DFT results

Al1 Te1 (space group Fm-3m), under uniaxial strain of -1.5% in the [001] direction by PET-OMAD-S (machine-learned potential) => atomic volume 23.9 Å^3/atom
Al1 Pd3 (space group I4/mmm) by r2SCAN => density of states within about 0.2 eV of the Fermi energy 0.413 states/eV per atom, Fermi-surface average of v<sub>F</sub> 5.998 10⁵ m/s, directionally averaged bare plasma frequency 5.764 eV, bare in-plane plasma frequency ω<sub>p</sub>,ab 5.299 eV, Drude plasma frequency for light polarized along c 6.597 eV, ρ<sub>0λ</sub> averaged over transport directions 10.70 10⁻¹⁶ Ω m²
TiSe2 (space group P63mc), -1.6% biaxial strain in the (0001) plane by r2SCAN+D3(BJ) => atomic volume 21.7 Å^3/atom; vs expt.: unstrained TiSe2 (P-3m1): volume 21.80 Å³/atom (diffraction)
Ag1 Au2 Cs4 Cu1 (space group Pmm2) by SCAN+rVV10 (remark: doubtful: it includes the strain energy of another functional's geometry) => alloy formation enthalpy from the Pmm2 parent compounds Cs<sub>4</sub>Au<sub>3</sub>Ag and Cs<sub>4</sub>Cu<sub>3</sub>Ag -17.30 meV/atom
C1 Ca1 Mn1 O6 Si1 (space group R3) by HLE17 => harmonic mean of the directional hole effective masses 2.795 m_e, largest local spin magnetic moment μ<sub>spin</sub> 4.679 μ_B
Ag2 Al1 Ga1 S6 Zn2 (space group P1) by r2SCAN => lowest optical phonon frequency at Γ (imaginary shown as negative) 45.07 cm-1
Mg1 S1 Te3 Zn3 (space group Pm) by PET-MAD-S 1.6+D3(BJ) (machine-learned potential) => bulk modulus 49 GPa
Cs1 Mg2 Na1 P2 (space group P4mm) by PET-MAD-S 1.6+D3(BJ) (machine-learned potential) => stiffness matrix element C44 8.88 GPa, Voigt-Reuss-Hill Poisson ratio ν<sub>VRH</sub> 0.242, speed of sound (longitudinal, polycrystalline) 4.146 km s⁻¹, polycrystalline shear wave velocity 2.420 km s⁻¹, Debye temperature from elastic constants 269.0 K
Cs2KLuCl6 (space group Fm-3m) by PET-OMat-S (machine-learned potential) => atomic volume 35.4 Å^3/atom
Ge1 Hf1 Li1 Rh1 (space group F-43m) by PBEsol => Voigt–Reuss–Hill shear modulus 71.50 GPa, E<sub>Hill</sub> 185.5 GPa, stiffness matrix element C11 207.5 GPa, stiffness matrix element C12 125.2 GPa, stiffness matrix element C44 103.5 GPa
O2 Sr1 (space group Cmcm) by HSEsol => calculated minimum direct band gap 4.725 eV
BaAlGaTe4 (space group P-42m) by LDA => speed of sound (longitudinal, polycrystalline) 3.011 km s⁻¹, polycrystalline shear wave velocity 1.705 km s⁻¹, Debye temperature from elastic constants 176.7 K
Ru1 Ta2 W4 (space group R-3m) by r2SCAN => E<sub>form</sub> -0.11 eV per atom
Al1 Ga5 In2 P8 (space group P3m1) by PET-MAD-S 1.6 (machine-learned potential) (remark: without LO-TO splitting) => highest Γ-point phonon frequency 453 cm-1
Ge1 Nb2 Si1 V2 (space group P4mm) by PBEsol => lowest optical phonon frequency at Γ (imaginary shown as negative) 127.9 cm-1
Al1 As4 B3 (space group R3m), at a pressure of 20 GPa by AM05 => atomic volume 13.6 Å^3/atom